Q: What does HSE06 give for the (11-20) surface of Rb2SnF6 [#164] (9.3 Å thick film)?
A: The ionisation energy is 9.85 eV.

Q: What does PBEsol give for CuZn [#166]?
A: The volume per atom is 12.4 Å3/atom.
As measured, CuZn (Pm-3m) has a volume of 12.77 Å³/atom (diffraction).

Task: estimate the r²SCAN result for MgSc7 [#187].
Answer: a-axis length 6.589 Å and c-axis lattice parameter 5.268 Å

Task: estimate the PBE result for the (001) surface of α-Ta (5.0 Å thick film).
Answer: electron work function 3.71 eV
In the lab, it shows a work function of 4.15 eV (single crystal, (001) face).

Q: What does HSE06@PBE give for the (10-11) surface of T2-MgAl2C2 (7.9 Å thick film)?
A: The electron affinity (EA) is 1.84 eV.

Q: What does PBE+D3(BJ) give for Sn2PbSi2Ge5 [C2] (remark: doubtful: it includes the strain energy of another functional's geometry)?
A: The E_form is 0.10 eV per atom.

Q: What does LDA give for a v_Ti^{0} center in rock salt TiC (supercell size: 32 atoms)?
A: The electronic DOS in a window of about ±0.4 eV centered on the Fermi energy is 0.248 states/eV per atom.

Task: estimate the PBEsol result for the (10-10) surface of wurtzite MgTe (7.9 Å thick film).
Answer: average nearest-neighbor distance 2.720 Å, extent of the slab's atomic coordinates along the surface normal 5.852 Å and separation of the closest pair of atoms 2.678 Å

Task: estimate the LDA result for Nb2CN [R-3m].
Answer: electronic DOS in a window of about ±0.2 eV centered on the Fermi energy 0.319 states/eV per atom and average Fermi velocity 7.264 10⁵ m/s

Task: estimate the PBE+D3(BJ) result for a sheet of AuBr [P42/ncm] (1 layer).
Answer: ionisation energy 5.36 eV

Q: What does LAK give for a v_Nb^{0} center in NbMoAlC [#187] (32-atom supercell, referenced to the pure elements) (remark: doubtful: it includes the strain energy of another functional's geometry)?
A: The defect formation energy is 3.12 eV.

Q: What does r²SCAN give for a Bi_Ru center in RuTe2 [#205] (substitution level 1/8) (remark: doubtful: it includes the strain energy of another functional's geometry)?
A: The energy of substitution is 2.75 eV.

Task: estimate the PBE+D3 result for LaCuSb2 [#129].
Answer: electronic DOS in a window of about ±0.2 eV centered on the Fermi energy 0.298 states/eV per atom

Q: What does PBE give for the (11-20) surface of Bi4Te2Se [#166] (6.6 Å thick film)?
A: The electron work function is 4.11 eV.

Q: What does PBEsol give for a Pb_Ga center (site 1 of 3) in Ti4Ga3Al [#47] (substitution level 1/12) (remark: doubtful)?
A: The energy of substitution is 1.53 eV.

Q: What does PET-MAD-S 1.6 (machine-learned potential) give for the (110) surface of LiAlH4 [#215] (11.3 Å thick film)?
A: The surface energy per unit area is 0.21 J/m2.

Q: What does PBE give for NbWSi4 [Cmmm] (remark: without LO-TO splitting)?
A: The maximum zone-center phonon frequency (no LO-TO splitting) is 389 cm^-1.

Task: estimate the r²SCAN result for an In_Si center in 3C-SiC [#216] (substitution level 1/27).
Answer: largest local spin magnetic moment μ_spin 0.052 μ_B

Task: estimate the r²SCAN result for the (010) surface of Ta2O5 [Cmmm] (19.7 Å film) (remark: doubtful: it includes the strain energy of another functional's geometry).
Answer: surface energy per unit area 0.84 J/m2

Q: What does LDA give for W2S3Se [#6] (remark: doubtful)?
A: The electron effective mass is 0.53 m_e.

Q: What does r2SCAN+D3(BJ) give for a 2D sheet of Sb2SeTe2 [#160] (1-layer)?
A: The average nearest-neighbor distance is 2.947 Å, the height difference Δz between the highest and lowest atoms is 7.254 Å and the a-axis length is 4.177 Å.

Task: estimate the r²SCAN result for Ge4Si [Imm2].
Answer: volume per atom 22.2 Å3/atom

Task: estimate the PBEsol result for the (010) surface of Ga2AlSb3 [#44] (19.5 Å thick film).
Answer: average nearest-neighbor distance 2.644 Å, extent of the slab's atomic coordinates along the surface normal 17.91 Å and separation of the closest pair of atoms 2.621 Å

Q: What does PBEsol give for PtPd3Ni2Si3 [#38]?
A: The electronic DOS in a window of about ±0.2 eV centered on the Fermi energy is 0.217 states/eV per atom.

Q: What does LDA give for a (110)-oriented film of PbSe (film thickness ~15 Å)?
A: The electron work function is 4.65 eV.

Task: estimate the PBE+D3(BJ) result for a 2D sheet of InS [#12] (thickness of 3 layers).
Answer: ionisation energy 5.80 eV

Q: What does r²SCAN give for a (110)-oriented film of MnCoAl2 (~8 Å thick, outermost Al replaced by In)?
A: The magnetic moment is 0.85 Bohr magnetons per atom.

Q: What does PBE give for the (11-20) surface of YScAlN3 [#156] (8.0 Å thick film) (remark: doubtful: it includes the strain energy of another functional's geometry)?
A: The surface energy per unit area is 2.18 J/m2.

Task: estimate the revPBE result for the (110) surface of MnCoPdNi [#25] (6.4 Å thick film).
Answer: electron work function 4.37 eV

Task: estimate the r2SCAN+D3(BJ) result for GaNbS2Se2 [#6] (remark: doubtful: the gap is so narrow that the bands may be inverted).
Answer: electron effective mass 0.25 m_e

Task: estimate the LDA result for a sheet of 2H-WSSe [P63mc] (3 layers) (remark: doubtful: the gap is so narrow that the bands may be inverted).
Answer: electron effective mass 0.28 m_e

Task: estimate the PBE result for CdHgSSe [#156].
Answer: calculated HOMO-LUMO gap 0.090 eV